First-principles data

- YAlN$_2$ (space group C2/m): r2SCAN average electron effective mass 0.37 m0
- Mg$_4$ZnSeTe$_4$ (space group Cm): HSE06 theoretical band gap E$_g$ 2.9 eV
- Ta8Nb2MnMo (space group I4/mmm): SevenNet-0 (machine-learned potential) (remark: without LO-TO splitting) maximum zone-center phonon frequency (no LO-TO splitting) 152 1/cm
- Nb$_3$TiGe$_2$Sn$_2$ (space group P3m1): r2SCAN bulk modulus B 126 GPa
- Tl$_2$CdPbS$_4$ (space group P4/nbm): r2SCAN volume per atom 26 Å^3/atom
- Sr$_2$SnO$_4$ (space group P4$_2$/ncm), under uniaxial strain of -0.5% in the [001] direction: HSE06 theoretical band gap E$_g$ 4.6 eV [lab value: unstrained Sr2SnO4 (Cmce): optical gap = 4.6 eV (roughly, at an unstated temperature, by optical absorption)]
- Hf$_6$SnBi$_2$ (space group P$\bar{6}$2m): r2SCAN+SOC density of states within about 0.2 eV of the Fermi energy 0.428 states/eV per atom
- InSb (space group P$\bar{6}$m2): HSE06 density of states within about 0.2 eV of the Fermi energy 0.428 states/eV per atom, mean magnitude of the group velocity on the Fermi surface 12.66 10⁵ m/s